SevenNet-l3i5 (machine-learned potential) gives Mn5Co6Cd (Cmmm, orthorhombic) an arithmetic mean of the Voigt and Reuss shear moduli of 53.84 GPa, an E_VRH of 138.9 GPa, a ν_H of 0.290, a longitudinal wave speed c_L in a polycrystal of 4.716 km s⁻¹, an aggregate shear-wave velocity V_S of 2.565 km s⁻¹ and a Θ_D (elastic) of 366.8 K. PBEsol gives Ba3SrRh2O8 (P-3m1) a net magnetic moment μ of 0.10 Bohr magnetons per atom. r2SCAN gives Co3CuNi4 (Cm, monoclinic) (biaxial ε_∥ = -3%, (001) plane) a net magnetic moment μ of 1.04 Bohr magnetons per atom. rigid-ion Morse (force field) gives ZrGeO4 (P4/nbm) (+1% biaxial strain in the (001) plane) an atomic volume of 10.5 Å³/atom. When unstrained ZrGeO4 (I41/a) is measured, the volume is 10.41 Å³/atom (diffraction). MACE-MPA-0+D3(BJ) (machine-learned potential) gives C4H9NS3 (P2_12_12_1, orthorhombic) (remark: doubtful: it relaxed to a cell whose proportions differ from the given one's by over 8%) an enthalpy of formation of -0.23 eV atom⁻¹. SG4 gives CsHBr2 (I4/mcm, tetragonal) a conduction-band effective mass of 0.36 m_0. r2SCAN+rVV10 predicts that C2H6Zn (P2_1/c, monoclinic) has an atomic volume of 9.0 Å³/atom. RPA@PBEsol predicts that Ta2RuCo3 (R-3m) (remark: doubtful: it includes the strain energy of another functional's geometry) has an enthalpy of formation of -0.15 eV atom⁻¹. rSCAN gives BaCuZn2 (R3m, rhombohedral) an atomic volume of 23.6 Å³/atom. HSE06 gives KO (Cmce) a maximum first-shell bond length around oxygen of 1.492 Å. PET-OMAD-S (machine-learned potential) predicts that Ga5Sb3S (P6_3/mcm, hexagonal) (remark: without LO-TO splitting) has an ω_max(Γ) of 233 cm^-1. r2SCAN predicts that Ga4B3N6P (R3m, rhombohedral) (at the lattice parameters of Al4B3N6P) has a calculated energy gap of 1.12 eV. PBEsol gives sodium perrhenate (I4_1/amd, tetragonal) an atomic volume of 16.7 Å³/atom. PBEsol predicts that MgGaSiN3 (Cc, monoclinic) has a strong-absorption edge at α = 10 × 10⁴ cm⁻¹ of 4.844 eV, an optical reflectivity at a wavelength of 589 nm of 15.45 %, a refractive index at 589 nm of 2.295, an imaginary refractive index (589 nm) of 0.000, a refractive index at 193 nm of 2.785 and an imaginary refractive index (193 nm) of 1.270. HSE06 predicts that ordered Ta0.5Nb0.5N (Pm, monoclinic) (42% unlike-species pairs, Pm ordering) has an average DOS within approximately ±0.4 eV of the Fermi level of 0.090 states/eV per atom. WC predicts that Ni5PdIn2 (I4/mmm, tetragonal) has a calculated energy gap of 0.00 eV. DD-r2SCANH predicts that C22H24S2 (P-1, triclinic) (at 2 GPa) has a calculated energy gap of 4.35 eV. r2SCAN gives MgSnZn4O6 (P3, trigonal) a conduction-band effective mass of 0.45 m_0. PBEsol predicts that half-Heusler YNiSb (+1.6% equibiaxial strain in (001), other strain components zero) (remark: doubtful) has a mean in-plane stress (negative in compression) of 3.779 GPa. r2SCAN predicts that Sc3Pd2Hg (P4/mmm, tetragonal) has an average DOS within approximately ±0.2 eV of the Fermi level of 0.630 states/eV per atom. HSE06 gives MnPtZn2 (P4/mmm, tetragonal) (at 2.5 GPa) an atomic volume of 14.6 Å³/atom. PBEsol gives ordered Mg0.5Cd0.5S (Pmc2_1, orthorhombic) a bulk modulus B of 60 GPa. rev-vdW-DF2 predicts that NbW2S4Se2 (P-3m1, trigonal) has an atomic volume of 19.0 Å³/atom. SevenNet-l3i5 (machine-learned potential) gives Sn6Ge5Si (P3m1, trigonal) a bulk modulus B of 47 GPa.